Computed values

[r²SCAN+U+rVV10] manganese zirconium fluoride MnZrF6 in R-3: D_calc = 3.77 g/cm^3, energy above the convex hull of competing phases = 36 meV atom⁻¹ [experiment: MnZrF6 (cubic, ordered ReO3 type, Fm-3m): density = 3.177 g/cm³ (X-ray density)]
[r²SCAN+rVV10] Co2GaRh3S8 in R-3m, (01-15) surface (remark: may be polar): surface formation energy = 1.14 J/m²
[r2SCAN] protactinium beryllium boride Pa2BeB10 in Cmmm: maximum phonon frequency ω_max at the Gamma point (no NAC) = 1352 cm^-1, min. optical phonon freq. = 70 cm^-1, RMS phonon frequency = 643 cm^-1
[r2SCAN] sodium silver tantalum oxide NaAg7Ta8O24 in R3: compression modulus = 176 GPa
[r²SCAN+rVV10] GeTe in Pnma: average volume per atom = 28.3 A^3/atom [experiment: GeTe (Fm-3m): volume = 27.16 Å³/atom (diffraction)]
[the Bethe-Salpeter equation (on r²SCAN's bands)] NNaO2W in C2/c, gap: G0W0: Bethe-Salpeter binding energy Eb of the first singlet exciton = 1.286 eV, E(first bright exciton) − E(S1) = 0.000 meV, splitting between the lowest singlet and the first non-dark singlet = 0.000 meV, total oscillator strength density of the lowest-lying bright exciton = 6.76 per nm³, oscillator strength of the first bright exciton along its strongest polarization direction = 20.3 per nm³, energy of the lowest singlet exciton relative to the lowest triplet = 255.1 meV
[r2SCAN] chalcopyrite BCuSe2 in I-42d, (1 0 2) surface plane: surface formation energy = 0.38 J/m²
[HSE06] AlIrO6Te in P-42_1m: average volume per atom = 10.3 A^3/atom
[r2SCAN] F2HY in Pnma: average volume per atom = 11.8 A^3/atom
[r²SCAN+rVV10] S2Si in Pna2_1: compression modulus = 33 GPa
[r2SCAN] calcium scandium telluride CaScTe2 in R-3m: D_calc = 4.96 g/cm^3, energy above the convex hull of competing phases = 67 meV atom⁻¹, cohesive energy Ec = 4.23 eV per atom, density of states at the Fermi energy = 0.59 per eV per atom
[r²SCAN+rVV10] Na4AgAu in P4/mcc: average volume per atom = 25.2 A^3/atom
[HSE06] GdScO3 in Pnma: calculated Eg (direct) = 6.19 eV, bandgap calculated with spin–orbit coupling (SOC) = 6.16 eV
[r2SCAN] copper silicide Cu5Si3 in P6_3/mcm: net magnetic moment μ = 0.00 μB/atom
[r²SCAN+rVV10] Pd2Pt in P-3m1, (01-12) surface: work function = 5.17 eV
[r2SCAN] F2InO2Y in P2_1: calculated bandgap energy = 3.21 eV